Simulation summary

Calculations on KBaBi (space group No. 194) with r2SCAN+SOC yield a volume per atom of 40.9 Å3/atom.
With r2SCAN+D3(BJ), we obtain for BaAgF<sub>6</sub> (space group No. 12) a volume per atom of 14.7 Å3/atom.
Calculations on InGa5Te3Se3 (space group Cm) with rVV10 yield a volume per atom of 29.3 Å3/atom.
Calculations on Y<sub>2</sub>PdAu<sub>3</sub>Zn<sub>10</sub> (space group No. 8) with PET-MAD-S 1.6 (machine-learned potential) yield a volume per atom of 17.5 Å3/atom.
Calculations on Mg2Pb3S3Se2 (space group R3m) with HSE06 yield a volume per atom of 24.0 Å3/atom.
With r²SCAN, we obtain for Cd<sub>2</sub>HgSe<sub>2</sub>Te (space group No. 156) a volume per atom of 31.0 Å3/atom.
With PBEsol, we obtain for Ni<sub>3</sub>AlZn<sub>2</sub>Ga (space group No. 12) a volume per atom of 12.9 Å3/atom.
Calculations on Ti<sub>3</sub>Pb (space group No. 63) with PET-MAD-S 1.6 (machine-learned potential) yield a volume per atom of 18.7 Å3/atom.
With r²SCAN, we obtain for Ba<sub>2</sub>LaRu<sub>6</sub>Sb<sub>6</sub> (space group No. 69) a volume per atom of 23.4 Å3/atom.
Calculations on CaMgY<sub>2</sub> (space group No. 123) with PBEsol yield a volume per atom of 31.0 Å3/atom.
With r²SCAN, we obtain for Al<sub>4</sub>N<sub>2</sub>AsP (space group No. 9) a volume per atom of 15.0 Å3/atom.
Calculations on TaMoRh<sub>8</sub> (space group No. 65) with r²SCAN yield a volume per atom of 14.3 Å3/atom.
With rVV10, we obtain for Cu<sub>2</sub>HfSe<sub>3</sub> (space group No. 11) a volume per atom of 22.1 Å3/atom.
With r2SCAN+D3(BJ), we obtain for H<sub>6</sub>SeSBr<sub>2</sub> (space group No. 160) (remark: doubtful: it relaxed to a cell whose proportions differ from the given one's by over 8%) a volume per atom of 15.5 Å3/atom.
Calculations on Ti3Nb2Al2 (space group R-3m) with PET-OMAD-S (machine-learned potential) yield a volume per atom of 16.6 Å3/atom.
With PET-OMat-S (machine-learned potential), we obtain for Co<sub>2</sub>Ni<sub>3</sub>Al<sub>2</sub> (space group No. 12) a volume per atom of 11.5 Å3/atom.
With PET-OMAD-S (machine-learned potential), we obtain for Ir<sub>6</sub>Rh<sub>6</sub>TiAl<sub>3</sub> (space group No. 42) a volume per atom of 13.7 Å3/atom.
Calculations on InGa<sub>4</sub>Sb<sub>5</sub> (space group No. 44) with SevenNet-l3i5 (machine-learned potential) yield a volume per atom of 30.9 Å3/atom.
Calculations on SrCa<sub>3</sub>Ag<sub>8</sub>Al<sub>8</sub> (space group No. 107) with PET-MAD-S 1.6 (machine-learned potential) yield a volume per atom of 21.1 Å3/atom.
With PET-OMAD-S (machine-learned potential), we obtain for Ag<sub>5</sub>Se<sub>2</sub>S (space group No. 44) a volume per atom of 20.6 Å3/atom.
Calculations on Sn3Ge2Si (space group I-4m2) with r²SCAN yield a volume per atom of 28.2 Å3/atom.
With PBEsol, we obtain for HfTaMn<sub>2</sub> (space group No. 123) a volume per atom of 14.5 Å3/atom.
With r²SCAN, we obtain for LiGe2As3 (space group Imm2) a volume per atom of 23.0 Å3/atom.
Calculations on VWIr2 (space group Imma) with PET-OMat-S (machine-learned potential) yield a volume per atom of 14.6 Å3/atom.
With PET-OMAD-S (machine-learned potential), we obtain for Pd<sub>2</sub>AgCuIn (space group No. 160) a volume per atom of 15.7 Å3/atom.
With r²SCAN, we obtain for YScIr (space group No. 189) a volume per atom of 21.8 Å3/atom.
Calculations on Ag3CuIn3 (space group P63/mmc) with r2SCAN+D3(BJ)-ATM yield a volume per atom of 19.4 Å3/atom.
With r²SCAN, we obtain for Zn<sub>2</sub>PCl (space group No. 122) a volume per atom of 21.8 Å3/atom.
Calculations on CsLiTeCl6 (space group P312) with AM05 yield a volume per atom of 34.2 Å3/atom.
Calculations on Cs<sub>3</sub>H<sub>2</sub>F (space group No. 71) with PBEsol yield a volume per atom of 28.8 Å3/atom.
With PBEsol, we obtain for fluorite-type MgF2 (space group Fm-3m) a volume per atom of 10.0 Å3/atom. When MgF2 (P42/mnm) is measured, the volume is 10.88 Å³/atom (diffraction).
With PET-OMat-S (machine-learned potential), we obtain for Sr<sub>7</sub>CaNi<sub>4</sub> (space group No. 1) a volume per atom of 34.8 Å3/atom.